Simulation summary

Crystal & Space group & Case & Functional & Remark & Result & measured \\
\hline
NiB & Pnma, orthorhombic & - & PBEsol & - & speed of sound (shear waves, polycrystal) 4.058 km s⁻¹; Debye temperature derived from elastic moduli 679.4 K & - \\
Ag$_4$SiGeS$_6$ & Cm, monoclinic & - & LDA & - & D(E) averaged from about 0.4 eV below to about 0.4 eV above E$_F$ 0.117 states/eV per atom; alloy formation enthalpy from the Imm2 parent compounds Ag$_2$GeS$_3$ and Ag$_2$SiS$_3$ 0.482 meV per atom & - \\
LaPtSiN & P4/nmm & - & PBEsol & - & C$_{33}$ 326.4 GPa; C$_{44}$ 79.36 GPa; Poisson's ratio from the Hill-averaged bulk and shear moduli 0.306; longitudinal sound velocity v$_l$ (polycrystalline) 5.151 km s⁻¹; speed of sound (shear waves, polycrystal) 2.721 km s⁻¹; Debye temperature derived from elastic moduli 356.6 K & - \\
LaAlSi & P$\bar{6}$m2, hexagonal & - & AM05+SOC & - & formation energy per atom -0.68 eV per atom & - \\
chalcopyrite AgGaSe$_2$ & I$\bar{4}$2d, tetragonal & +2.4% uniaxial strain along [110], other dimensions held & GW (G0W0@HSE06) & - & calculated smallest valence-to-conduction band gap at the same k-point 1.643 eV & unstrained AgGaSe2 (I-42d): band gap = 1.8 eV \\
SrCuTeF & P4/nmm, tetragonal & +2.4% uniaxial strain along [100] & TASK & - & calculated smallest valence-to-conduction band gap at the same k-point 2.087 eV & - \\
Sr$_4$Cd & Pm$\bar{3}$m, cubic & - & r²SCAN & without LO-TO splitting & highest phonon wavenumber at q = 0 (without LO–TO splitting) 143 cm⁻¹ & - \\
SrLa2O4 & Fd-3m & - & r²SCAN & - & density ρ 5.188 g/cm^3; mean distance to the closest neighbouring atom 2.450 angstrom; a-axis length 10.32 angstrom; average nearest-neighbor distance at the 6-coordinate La site 2.444 angstrom & - \\
BaCd$_2$Pb$_3$S$_6$ & C2/m, monoclinic & - & MACE-MPA-0+D3(BJ) (machine-learned potential) & - & modulus of rigidity (Hill average) 21.81 GPa; VRH-averaged elastic modulus E 57.40 GPa; Poisson's ratio from the Hill-averaged bulk and shear moduli 0.316; longitudinal sound velocity v$_l$ (polycrystalline) 3.525 km s⁻¹; speed of sound (shear waves, polycrystal) 1.827 km s⁻¹; Debye temperature derived from elastic moduli 208.5 K & - \\
VSbO$_5$ & P4/nmm, tetragonal & - & vdW-DF2 & - & volume 14.7 Å^3/atom & - \\
SrPtGa & P$\bar{6}$m2, hexagonal & - & PET-OMAD-S (machine-learned potential) & - & formation energy per atom -0.79 eV per atom & - \\
Mo$_2$O$_3$ & R$\bar{3}$c, rhombohedral & +1% uniaxial strain along [11-20] & optB86b-vdW & - & D(E) averaged from about 0.2 eV below to about 0.2 eV above E$_F$ 0.158 states/eV per atom & - \\
Pd3Ag & I4/mmm & - & PBEsol & - & volume 15.0 Å^3/atom & - \\
Ca6SiGeO2 & Imm2 & - & vdW-DF3-opt1 & doubtful: the gap is so narrow that the bands may be crossed or inverted & calculated bandgap 0.04 eV & Ca6SiGeO2 (alloy, Pnma): band gap = 0.84 eV (diffuse reflectance) \\
Ta$_2$NbAsB$_2$ & Amm2, orthorhombic & - & PET-OMAD-S (machine-learned potential) & - & volume 14.1 Å^3/atom & - \\
Na2Pt2P2S7O & Cm & - & PBEsol & - & calculated bandgap 1.47 eV & - \\
Ge$_3$Sn$_2$S$_3$Se$_2$ & R3m, rhombohedral & at 2 GPa & PBEsol & - & minimum optical phonon frequency ω$_{min}$ at the Γ point (imaginary modes negative) 36.14 cm⁻¹ & - \\
Al2S3 & I41md & - & DD-r2SCANH & - & calculated smallest valence-to-conduction band gap at the same k-point 5.250 eV & Al2S3 (P61): band gap = 4.1 eV \\
Ti$_4$CSb$_2$N & P$\bar{3}$m1, trigonal & - & mBEEF & - & calculated bandgap 0.00 eV & - \\
titanite-type CaGe$_2$O$_5$ & C2/c, monoclinic & -3% uniaxial strain along [010], other dimensions held & LDA & - & energy relative to the unstrained structure 10.20 meV per atom; longitudinal stress in uniaxial tension (+) or compression (−) -10.13 GPa & - \\
CaIn$_2$S$_3$O & Cm, monoclinic & - & r²SCAN & without LO-TO splitting & highest phonon wavenumber at q = 0 (without LO–TO splitting) 466 cm⁻¹ & - \\
BeZnS$_2$ & P$\bar{4}$m2, tetragonal & +3% biaxial strain in the (001) plane, other dimensions held & HSE06 & - & calculated bandgap 4.21 eV & - \\
Hf$_3$Bi$_2$ & R$\bar{3}$m, rhombohedral & - & PET-OMat-S (machine-learned potential) & - & modulus of rigidity (Hill average) 38.24 GPa; VRH-averaged elastic modulus E 98.67 GPa; C$_{11}$ 131.2 GPa; C$_{12}$ 55.74 GPa; C$_{13}$ 52.96 GPa; C$_{33}$ 120.9 GPa & - \\
Zr2W & C2/m & on the lattice of Ti2W & r²SCAN & - & calculated bandgap 0.00 eV & - \\